Formula, Symmetry, System, Method, Remark, Result, expt.
delafossite CuAlO2, R-3m, -, r2SCANh, -, a-axis length 2.841 Å; c 16.901 Å, "a = 2.858, c = 16.929 Å (powder X-ray diffraction)"
wolframite-type MgO4W, -, -, RPBE, -, static dielectric constant 16, "static permittivity = 18 (298 K, eps11 component, 5-500 kHz)"
orthorhombic ISSc, Pmmn, structure relaxed with r2SCAN+rVV10, CAM-B3LYP, -, calculated band gap 5.3 eV, -
B2 BrTl, -, -, OFR2, -, orientation-averaged shear modulus G 11.1 GPa; E_iso 29.4 GPa; Poisson's ratio of a randomly oriented polycrystal 0.321; stiffness matrix element C11 44.8 GPa; stiffness matrix element C12 18.8 GPa; stiffness matrix element C13 18.8 GPa, "shear modulus = 8.7 GPa, Young's modulus = 23 GPa, Poisson's ratio = 0.33, C11 = 37.8 GPa (cubic, single crystal, 293 K), C12 = 14.8 GPa (cubic, single crystal, 298 K)"
gillespite (BaFeO10Si4), -, -, PBEsol, -, a-axis length 7.512 Å; c 16.226 Å, "a = 7.495, c = 16.05 Å (gillespite, X-ray diffraction)"
tetragonal Be12Ti, I4/mmm, -, AM05, -, ΔH_f -0.1 eV per atom, -
orthorhombic B15Na, Imma, -, r²SCAN, -, atomization energy per atom 5.95 eV per atom, -
skutterudite As3Co, -, -, r²SCAN, -, atomization energy per atom 3.60 eV per atom, -
dolomite C2CaMgO6, R-3, -, optB86b-vdW, -, bulk elastic modulus 96 GPa, bulk modulus = 94.9 GPa (dolomite)
CaMn2O4 marokite, -, -, PBE0, -, ΔH_f -2.3 eV per atom, -
tetragonal B4Li2O7, I41cd, structure from r2SCAN relaxation, diffusion Monte Carlo, -, atomization energy per atom 6.23 eV per atom, -
Tl4Nb2S11, P-1, -, revPBE, it relaxed far from the starting structure, a-axis length 8.859 Å; unit-cell edge length b 9.892 Å; c 13.838 Å; unit-cell parameter α 74.05 °; β 87.89 °; lattice angle γ 83.84 °, -